First-principles data

MnNi3(0001) in No. 194, film thickness 4.0 Å | PBEsol+SOC | calculated bandgap 0.0 eV [measured: bulk MnNi3 (ordered fcc, Pm-3m): band gap = 0 eV (metallic, no gap)]
BaCu2Al in No. 59 | DFT (r2SCAN) | near-Fermi-level density of states (DOS, window half-width ≈ 0.2 eV) 0.529 states/eV per atom
RuRh3 in I4/mmm, neutral Rh-on-Ru antisite, 32-atom cell, Rh-rich | PET-OMAD-S (machine-learned potential) | defect formation enthalpy ΔHf 0.0 eV
IrCuO4 in No. 109 | DFT-PBEsol | compression modulus 212 GPa
Pt3In8Ga(111) in No. 221, film thickness 7.4 Å | DFT-PBEsol | near-Fermi-level density of states (DOS, window half-width ≈ 0.2 eV) 0.393 states/eV per atom
Ag3AsO4 (silver(I) arsenate) in No. 2, neutral arsenic self-interstitial, calculated in a cell of 32 atoms | hybrid DFT (HSE06) (remark: doubtful: a missing or small moment may come from starting with too little spin, or none) | calculated largest spacing between adjacent energy levels near the Fermi level 0.929 eV | calculated energy separation between the highest filled and lowest empty states 0.000 eV [measured: undoped Ag3AsO4 (P-43n): band gap = 1.55 eV (powder, diffuse reflectance)]
ScMnO3 in No. 14 | hybrid DFT (HSE06) (remark: not the ground state) | length of lattice vector a 5.063 Å | b 5.335 Å | unit-cell parameter c 8.998 Å [measured: a = 5.053 Å (293 K, on the paper's own axes)]
KCaBrI2(010) in No. 11, film thickness 9.2 Å | SCAN+rVV10 | EA 2.0 eV